In experiments on unstrained ZrSiO4 (phase not stated), the band gap is 6.5 eV. According to GW (G0W0 from PBE), orthorhombic ZrSiO4 in Cmmm (in the unit cell of GeSiO4) has a calculated band gap of 3.34 eV.
At the rev-vdW-DF2 level, AlP in P63/mmc shows a lowest optical phonon at the zone centre (negative if imaginary) of -124.7 cm⁻¹.
According to PBEsol, trigonal Ta2ZrC3 in P-3m1 ([0001] axis strained uniaxially by +2.4%) has a volume of 11.6 Å³ per atom.
According to SevenNet-l3i5 (machine-learned potential), tetragonal Ni3Co3FeMn in P-4m2 has a lowest optical phonon at the zone centre (negative if imaginary) of 138.3 cm⁻¹.
In experiments on unstrained WSe2 (P63/mmc), the refractive index is 4.5 (at 589 nm, only one index listed). At the PBE+D3(BJ) level, 2H-WSe2 (under biaxial strain of -4.5% in the (0001) plane, other dimensions fixed) shows a lowest optical phonon at the zone centre (negative if imaginary) of 33.30 cm⁻¹, a mean electronic relative permittivity of 14.05 and a long-wavelength refractive index (mean over directions) of 3.748.
At the PET-OMat-S (machine-learned potential) level, cubic Fe2Ni in Fm-3m shows a formation energy of 0.48 eV per atom.
In experiments on unstrained TiO2 (rutile, P42/mnm), the highest zone-centre phonon is 826 cm⁻¹ (Raman-active B2g mode). According to r²SCAN, rutile TiO2 (under biaxial strain of +1% in the (001) plane, other dimensions fixed) (remark: without LO-TO splitting) has a highest zone-center phonon of 787 cm⁻¹.
According to PBE, CuAu-type In0.5Ga0.5As has a volume of 26.6 Å³ per atom.
At the PBE0@PBE level, a 2D sheet of ZrNCl (uniaxially strained in-plane by -0.75%, normal to a shortest lattice vector) shows a calculated smallest direct gap of 4.109 eV.
Measurements on HfC (Fm-3m) find a shear modulus of 193 GPa (B1 NaCl), a Young's modulus of 460 GPa, a C11 of 500 GPa, a C12 of 114 GPa (B1 NaCl, 298 K) and a C44 of 180 GPa. At the PET-MAD-S 1.6 (machine-learned potential) level, rock-salt HfC in Fm-3m shows a shear modulus (Hill average) of 176.5 GPa, a Young's modulus (Hill average) of 417.7 GPa, an elastic constant C11 of 494.1 GPa, an elastic constant C12 of 82.85 GPa and an elastic constant C44 of 159.3 GPa.
In experiments on NiPS3 (C2/m), the optical gap is 1.8 eV (roughly, the onset of absorption above weak d–d peaks, between 10 and 400 K, by spectroscopic ellipsometry, on a single crystal) and the ordered moment is 1.05 μB (monoclinic layered honeycomb, for Ni, quoted from earlier experiment). According to HSEsol, monoclinic NiPS3 in C2/m has a calculated smallest direct gap of 2.725 eV and a largest spin moment on one atom of 1.450 μB.
At the optB86b-vdW level, tetragonal Mo2BC in I-4m2 shows a density of states within about 0.2 eV of the Fermi level of 0.457 states/eV per atom.
According to rigid-ion Morse (force field), tetragonal Zr2CaSrO6 in P4/mmm (remark: without LO-TO splitting) has a highest zone-center phonon of 950 cm⁻¹.
At the r²SCAN level, CaF2 in Pnma (-3% uniaxial strain along [010], other dimensions held) (remark: doubtful) shows a hole mass (harmonic mean over directions) of 2.340 m_e.
According to MACE-MPA-0 (machine-learned potential), trigonal ZnCdBeS3 in P3m1 has a volume of 20.1 Å³ per atom.
According to r²SCAN+D3(BJ), δ-GaSe in P63mc ([11-20] axis strained uniaxially by -0.5%) has a mean transverse strain of 0.118 %.
According to PBEsol, rhombohedral Ge2ZrSnO6 in R3m (pressurized to 3 GPa) has a static dielectric constant of 15.5.
At the rev-vdW-DF2 level, PtTe2 in P-3m1 (+2% biaxial strain in the (10-10) plane) (remark: doubtful) shows a mean Fermi velocity of 4.908 10⁵ m/s.
Experiment gives HgTe (zinc blende, F-43m) a highest zone-centre phonon of 116 cm⁻¹ (film, 1.5 K, resonant Raman scattering). At the PBE+D3 level, zinc-blende HgTe (pressurized to 2 GPa) (remark: without LO-TO splitting) shows a highest zone-center phonon of 122 cm⁻¹.
Measurements on LiCl (rock salt, Fm-3m) find a band gap of 9.4 eV (mostly low-temperature values). According to GW (G0W0 from LDA), LiCl in P63mc has a calculated band gap of 8.77 eV.
According to LDA, orthorhombic ordered Sn0.5Si0.5O2 in Cmmm (in the unit cell of TiSiO4) (remark: without LO-TO splitting) has a highest zone-center phonon of 958 cm⁻¹.
According to PBE+D3(BJ), monoclinic SnVS4 in P2/m ([001] axis strained uniaxially by +1.6%) has a magnetic moment of 0.12 μB per atom.
According to PBEsol, hexagonal Ir3CeB2 in P6/mmm has a magnetic moment of 0.08 μB per atom.
According to r²SCAN, hexagonal BaS in P63/mmc (NiAs-type before relaxation) has an energy relative to the rocksalt structure of 104.0 meV/atom.